Te substituting for As (site 2 of 2) in B3N2As in P3m1 (1 in 8) was studied in rev-vdW-DF2 (remark: doubtful), where its DOS within ~0.4 eV of E$_{F}$ equals 0.163 states/eV per atom.
The (110) face of orthorhombic Au$_{2}$ScSi in Cmcm (11.1 Å thick film) was studied in HISS, where its electron work function equals 4.8 eV.
Within mBEEF, a neutral indium monovacancy (V$_\text{In}$) (site 3 of 3) in monoclinic ordered InP$_{0.6}$Sb$_{0.4}$ in C2 (40-atom cell, chemical potentials of the pure elements) (remark: doubtful: it includes the strain energy of another functional's geometry) is found to have a ΔE$_{f}$ of 3.9 eV.
Experiment gives Li3SbNi2O6 (C2/m) an ordered moment of 1.62 μB (for Ni, at a low temperature, by neutron diffraction, on a powder). monoclinic Li$_{3}$SbNi$_{2}$O$_{6}$ in C2/m was studied in r2SCAN+rVV10, where its maximum local spin moment equals 1.658 Bohr magnetons.
Within TM, the (100) face of tetragonal InAg$_{2}$Au in I4/mmm (8.2 Å thick film) (remark: doubtful) is found to have a DOS within ~0.2 eV of E$_{F}$ of 0.391 states/eV per atom.
Within r²SCAN, a niobium-for-magnesium substitution (Nb$_\text{Mg}$) in antifluorite Mg$_{2}$Ge in Fm-3m (1 of 32 replaced) (remark: doubtful: the moment doesn't fit the electron count, so bands are partly filled on this k-mesh) is found to have a net magnetic moment of the simulation cell (spin only) of 2.778 Bohr magnetons and a maximum local spin moment of 1.414 Bohr magnetons.
orthorhombic Mo$_{2}$W$_{2}$VNbTa$_{2}$ in Cmcm was studied in PET-MAD-S 1.6 (machine-learned potential), where its speed of sound (shear waves, polycrystal) equals 2.210 km/s and its Debye temperature Θ$_{D}$ from the average sound velocity equals 291.0 K.
Within r²SCAN, Ga substituting for Si (site 1 of 2) in Ta2MoSi2C5 in P3m1 (1 in 8) is found to have an a of 3.237 Å, a cell parameter along the c axis of 13.71 Å, a ⟨d⟩ from the doped site to its 4 NNs of 2.054 Å and a lattice volume change on a per-atom basis of 0.752 %.
trigonal GaNi$_{4}$Zr$_{2}$Sb in P-3m1 was studied in GGA-PBEsol, where its DOS within ~0.2 eV of E$_{F}$ equals 0.549 states/eV per atom, its G$_{H}$ equals 72.82 GPa, its VRH-averaged elastic modulus E equals 190.6 GPa, its elastic constant C$_{11}$ equals 277.7 GPa, its elastic constant C$_{12}$ equals 135.9 GPa and its elastic constant C$_{13}$ equals 108.0 GPa.
Within r2SCAN+D3(BJ), a zirconium-for-bismuth substitution (Zr$_\text{Bi}$) (site 4 of 5) in trigonal Bi$_{5}$SbTe$_{9}$ in P3m1 (1 of 15 replaced) is found to have an a of 4.371 Å, a cell parameter along the c axis of 31.22 Å, a ⟨d⟩ from the doped site to its 6 NNs of 2.962 Å and a lattice volume change on a per-atom basis of -0.617 %.
The (110) face of tetragonal Ni$_{2}$PdPtFe$_{6}$ in P4mm (3.7 Å thick film) was studied in HSEsol, where its DOS within ~0.2 eV of E$_{F}$ equals 0.303 states/eV per atom, its spin polarisation in the vicinity of the Fermi level equals -28.98 % and its maximum local spin moment equals 3.549 Bohr magnetons.
monoclinic Bi$_{3}$Ra$_{2}$SbO$_{12}$ in C2 was studied in PET-MAD-S 1.6 (machine-learned potential), where its speed of sound (shear waves, polycrystal) equals 2.318 km/s and its Debye temperature Θ$_{D}$ from the average sound velocity equals 296.3 K.
Within HSE, tetragonal PtWNb$_{6}$ in I4/mmm is found to have a DOS within ~0.2 eV of E$_{F}$ of 0.581 states/eV per atom.
Within r²SCAN, the (001) face of orthorhombic Al$_{2}$Ti in Pmmn (8.4 Å thick film) is found to have a DOS within ~0.2 eV of E$_{F}$ of 0.741 states/eV per atom.
CaZrO3 in R-3 was studied in rigid-ion Morse (force field), where its elastic constant C$_{44}$ equals 62.76 GPa, its Voigt-Reuss-Hill Poisson ratio ν$_{VRH}$ equals 0.312, its longitudinal acoustic velocity (polycrystalline average) equals 7.228 km/s, its speed of sound (shear waves, polycrystal) equals 3.775 km/s and its Debye temperature Θ$_{D}$ from the average sound velocity equals 522.7 K.
orthorhombic Ru$_{2}$Mn$_{2}$ScLuSi$_{4}$ in C222 was studied in PET-OMat-S (machine-learned potential), where its G$_{H}$ equals 68.28 GPa, its VRH-averaged elastic modulus E equals 177.4 GPa, its highest Gamma-point phonon wavenumber of the calculated cell equals 457.6 cm^-1, its formation energy referenced to the I-4m2 phases of ScMnRuSi$_{2}$ and LuMnRuSi$_{2}$ equals 0.924 meV/atom, its Voigt-Reuss-Hill Poisson ratio ν$_{VRH}$ equals 0.299 and its longitudinal acoustic velocity (polycrystalline average) equals 5.902 km/s.